Compound	Symmetry	Case	Functional	Remark	Result	expt.
YSc4GaN6	Cm, no. 8	-	HSE03	-	computed smallest direct gap 1.358 eV	-
ordered AlTa0.5Nb0.5N2O	P1, no. 1	(001) in-plane biaxial strain of -2%	DFT (PBE)	-	maximum first-shell bond length around aluminum 1.903 Å; ε_⊥ (normal to the (001) plane) 1.959 %	-
MgCu4O5	I-4	-	DFT (PBEsol)	-	cell volume per atom 11 Å³ per atom	-
TiO2	Pnma, no. 62	shear strain of +0.75% between the [100] and [010] directions	HSE03	-	computed smallest direct gap 4.710 eV	unstrained TiO2 (anatase, I41/amd): smallest direct gap 3.5 eV
MoAl	Cmmm, no. 65	-	DFT (PBEsol)	-	DOS near E_F (about ±0.2 eV) 0.566 states/eV per atom; Fermi velocity averaged over the Fermi surface 6.631 10⁵ m/s; Hill-averaged shear modulus G_H 84.23 GPa; modulus of elasticity (Hill average) 220.2 GPa; Poisson's ratio ν_H in the Hill approximation 0.307; longitudinal wave speed c_L in a polycrystal 6.648 km s⁻¹	-
ZnSc2O4 spinel	-	-	DFT-LDA	-	electron band mass 0.42 mₑ	-
CsGeI3	P4/mbm	-	DFT (PBEsol)	-	electron band mass 0.07 mₑ	-
ZrAu4	Pnma, no. 62	shear strain of +3.38% between the [100] and [010] directions	DFT (PBE)	-	average nearest-neighbour interatomic distance 2.872 Å; shortest Au–X distance (X in the first shell) 2.838 Å; maximum first-shell bond length around gold 3.067 Å	-
YNbO4	I-4m2, no. 119	+1% uniaxial strain parallel to [110]	MACE-MPA-0 (machine-learned potential)	-	cell volume per atom 15 Å³ per atom	unstrained YNbO4 (C2/c): volume 12.22 Å³/atom (diffraction)
ordered GaTe0.5Se0.25S0.25	P3m1, no. 156	(0001) in-plane biaxial strain of -1.2%	PBE+D3(BJ)	-	cell volume per atom 26 Å³ per atom	-
InSbSe2Te	R3m, no. 160	-	GLLB-SC	-	electron band mass 0.22 mₑ	-
Cr3Ge	Pm-3m, no. 221	(111) in-plane biaxial strain of -2.25%	PBEsol+SOC	doubtful: the average over energy may be far from the value at the Fermi level itself, and can even change the other way	DOS near E_F (about ±0.2 eV) 1.373 states/eV per atom	-
hcp Sc	-	-	r2SCAN meta-GGA	-	K_0 56 GPa	bulk modulus 56.6 GPa (hexagonal)
BAl3P2As2	P3m1, no. 156	-	DFT (PBEsol)	-	K_0 87 GPa	-
Pb3Si2C	I-4m2, no. 119	-	DFT (PBE)	-	cell volume per atom 27 Å³ per atom	-
IrCo4	I4/mmm	-	DFT (PBEsol)	-	ρ × λ (directional average) 5.641 10⁻¹⁶ Ω m²; ρ_0λ within the basal plane 4.990 10⁻¹⁶ Ω m²; c-axis resistivity scaling figure of merit (ρ_0λ) 7.633 10⁻¹⁶ Ω m²	-